Calculated properties

ordered Ta0.5Nb0.5O2 (No. 14)
functional: DFT-PBE
D_calc: 8.526 g cm⁻³
⟨d_NN⟩: 2.038 Å
lattice parameter a: 5.086 Å
lattice parameter b: 5.116 Å
c: 5.069 Å
lattice angle β of the conventional cell: 93.78 degrees

W2Mo2Se3Te5 (No. 6), +0.5% [010] uniaxial strain
functional: r2SCAN+rVV10
volume: 24 A^3/atom

In3As2Sb (Cm), Cm order with 44% unlike pairs
functional: MACE-MPA-0 (machine-learned potential)
volume: 32 A^3/atom

TiO2 (No. 154)
functional: GFN1-xTB (tight binding)
remark: without LO-TO splitting
ω_max(Γ): 840 1/cm
experimental value: TiO2 (rutile, P42/mnm): highest zone-centre phonon = 826 cm⁻¹ (Raman)

ordered In0.5Al0.5N (No. 156)
functional: optB88-vdW
calculated min. direct gap: 0.646 eV
experimental value: In0.5Al0.5N (alloy, wurtzite, P63mc): optical gap = 2.56 eV (film, sputtered on sapphire, degenerate n-type 10^20-10^21 cm-3, Burstein-Moss shifted)

LiZn (No. 221)
functional: DFT-PBE
volume: 15 A^3/atom
experimental value: LiZn (Fd-3m): volume = 15.14 Å³/atom (diffraction)

InGa2Al3N6 (Cm), at 16 GPa
functional: DFT (LDA)
remark: doubtful
hole eff. mass (directional harmonic avg.): 0.797 m₀

Pb2ZrTiO6 (No. 123)
functional: WC
remark: doubtful: it includes the strain energy of another functional's geometry
ΔH_f: -2.4 eV atom⁻¹

LiIO3 (P63), +3% uniaxial strain along [0001]
functional: DFT-PBEsol
softest optical mode frequency at q = 0 (negative if unstable): 102.3 1/cm
mean clamped-ion dielectric constant: 3.953
orientationally averaged refractive index in the long-wavelength limit: 1.988
experimental value: unstrained LiIO3 (P63): electronic permittivity = 3.06 (along c, measured optical dielectric tensor); unstrained LiIO3 (hexagonal, P63): refractive index = 1.883 (at 633 nm)

HfZrTa2S8 (No. 10), -1% [010] uniaxial strain
functional: PBE+D3(BJ)
calculated band-gap energy: 0.0 eV

TiSn3S6Se2 (No. 8)
functional: MACE-MPA-0 (machine-learned potential)
polycrystalline shear modulus in the Voigt-Reuss-Hill approximation: 20.94 GPa
Young's modulus (Voigt–Reuss–Hill average): 52.79 GPa

rutile-type ZrO2 (P42/mnm)
functional: DFT-PBEsol
volume: 13 A^3/atom
experimental value: ZrO2 (P21/c): volume = 11.72 Å³/atom (diffraction)

cubic antiperovskite Ba3NAs, +1% [111] uniaxial strain, lateral dimensions fixed
functional: PET-OMat-S (machine-learned potential)
remark: without LO-TO splitting
ω_max(Γ): 116 1/cm

In2GaN3 (No. 9)
functional: SevenNet-l3i5+D3(BJ) (machine-learned potential)
volume: 14 A^3/atom

α-HfNBr, external pressure of 4 GPa
functional: optB88-vdW
volume: 19 A^3/atom
experimental value: HfNBr (Pmmn) at ambient pressure: volume = 21.12 Å³/atom (diffraction)

ordered In0.75Ga0.25P (No. 8), +1% (100) biaxial strain, out-of-plane dimension fixed
functional: DFT-PBE
⟨d_NN⟩: 2.501 Å
shortest In–X distance (X in the first shell): 2.550 Å
longest In bond length in the first coordination shell: 2.622 Å

theta-Al2O3 (No. 12), biaxial ε_∥ = -1.6%, (001) plane
functional: DFT-PBE
volume: 9 A^3/atom
experimental value: unstrained Al2O3 (C2/m): volume = 9.37 Å³/atom (diffraction)

SnSiO3 (No. 155)
functional: MACE-MPA-0 (machine-learned potential)
ΔH_f: -1.8 eV atom⁻¹

ordered Ta0.5Nb0.5W (No. 47)
functional: DFT-PBEsol
bulk modulus B: 263 GPa

GeBi3SbTe7 (No. 156), external pressure of 1 GPa
functional: DFT (LDA)
hole eff. mass (directional harmonic avg.): 0.051 m₀

Sr3PdVO6 (R-3c)
functional: PBE+U
magnetic moment per atom: 0.0 μB per atom

Hf2ZrCN2 (No. 139)
functional: DFT-PBE
remark: doubtful: it includes the strain energy of another functional's geometry
ΔH_f: -1.5 eV atom⁻¹

Cd2Re2O7 (No. 227)
functional: DFT-PBE
DOS near E_F (about ±0.4 eV): 0.571 states/eV per atom
degree of spin polarisation around E_F: -5.75 %
highest spin moment of any atom: 0.439 μB

Si (No. 221)
functional: PW91
maximum zone-centre vibrational frequency of the computational cell: 235.4 1/cm